DFT results

1. Hg3Zn3S2Te4 (P3m1): GGA-PBEsol volume 28 Å³/atom
2. inverse perovskite Ti3InN: r²SCAN+D3(BJ)-ATM+SOC volume 14 Å³/atom
3. VMoSi2 (Pmm2): DFT-LDA volume 13 Å³/atom
4. monoclinic Cs5K3S2Se2 (Cm, #8), uniaxial strain ε = -2.4% along [100]: GGA-PBEsol volume 41 Å³/atom
5. hexagonal WSi2 (P6222), +1.6% uniaxial strain along [11-20]: SCAN volume 13 Å³/atom; vs experimental value: unstrained WSi2 (I4/mmm): volume 13.48 Å³/atom (diffraction)
6. Cu2InAlS4 (I-42m), -3% uniaxial strain along [001]: GGA-PBEsol volume 19 Å³/atom
7. L11 AuCu: r²SCAN volume 15 Å³/atom; vs experimental value: AuCu (P4/mmm): volume 14.39 Å³/atom (diffraction)
8. trigonal Mn3Co4Ge2 (P-3m1, #164): r²SCAN volume 12 Å³/atom
9. Sc2Co4BCSi2 (Amm2): DFT-LDA volume 11 Å³/atom
10. cubic Ga2Ge2O7 (Fd-3m, #227): r²SCAN volume 10 Å³/atom
11. Mg3N2 (P63/mmc), +1% biaxial strain in the (0001) plane: optB88-vdW volume 13 Å³/atom
12. BaPtGe3 (I4mm): r²SCAN+SOC volume 22 Å³/atom; vs experimental value: volume 21.31 Å³/atom (293 K, diffraction)
13. tetragonal NiTa7 (P4/mmm, #123): GGA-PBEsol volume 17 Å³/atom
14. monoclinic CaMnSe2O8 (C2/m, #12): LDA+U volume 13 Å³/atom
15. Sc2AlN3 (P-3m1), -1.5% biaxial strain in the (0001) plane: r²SCAN volume 10 Å³/atom
16. tetragonal WGeSi (I4mm, #107): HISS volume 14 Å³/atom